First-principles data

* Ba1 Ge1 Hg1 Sr1 in No. 131: r2SCAN meta-GGA calculated bandgap 0.00 eV
* Bi1 Cu3 Se4 in No. 215, at the lattice parameters of Cu3BiS4: r²SCAN+rVV10 calculated bandgap 0.00 eV
* Fe3 Ta2 V1 in No. 166: DFT (PBEsol) atomic volume 12.9 A^3/atom
* Hf4SiC5 in R3m: HSE06 hybrid DFT DOS near EF (about ±0.2 eV) 0.354 states/eV per atom
* LiYTi2O6 in R3: SevenNet-l3i5 (machine-learned potential) Hill-averaged shear modulus GH 33.58 GPa, VRH Young's modulus 91.70 GPa, elastic stiffness constant C11 219.5 GPa, elastic stiffness constant C12 100.2 GPa, elastic stiffness constant C13 59.87 GPa, elastic stiffness constant C33 165.2 GPa
* CaInCl3 in R3m: SCAN (remark: doubtful: it includes the strain energy of another functional's geometry) heat of formation -2.03 eV per atom
* Ag2 Si2 U1 in No. 139: PBEsol+SOC DOS near EF (about ±0.4 eV) 1.297 states/eV per atom, highest spin magnetic moment among all atomic sites 1.825 Bohr magnetons, maximum magnitude of the site-projected orbital moment 2.474 Bohr magnetons
* nitronium nitrate (N2O5): HSE06+D3 atomic volume 12.0 A^3/atom; vs experiment: volume 11.89 Å³/atom (diffraction)
* Co3 Pd1 in No. 194, magnetic moments reversed on every other (0001) plane: PBEsol+SOC (remark: doubtful: it includes the strain energy of another functional's geometry) total energy with respect to the ferromagnetically initialised solution 297.9 meV per Co atom
* Ge2 La1 Ni2 in No. 139: HSE06 hybrid DFT DOS near EF (about ±0.4 eV) 0.534 states/eV per atom
* Cl6 Rb1 Ta1 in No. 67, at a pressure of 2.5 GPa: optB88-vdW (remark: doubtful) conduction-band effective mass 3.00 m₀
* Ga3 Nb1 Ta4 in No. 139: DFT-LDA atomic volume 16.1 A^3/atom
* Cd3 Mg3 S4 Se2 in No. 156, ε_biax = +3% in the (0001) plane, all other strains zero: DFT (PBEsol) calculated bandgap 1.26 eV
* ordered Sn2.5Si0.5C2 in No. 8: DFT (PBEsol) atomic volume 17.0 A^3/atom
* Br1 F2 I3 Na2 in No. 107: r2SCAN meta-GGA conduction-band effective mass 1.05 m₀
* NbSn3S7Se in R3m: MACE-MPA-0 (machine-learned potential) (remark: without LO-TO splitting) top zone-centre optical mode 315 cm⁻¹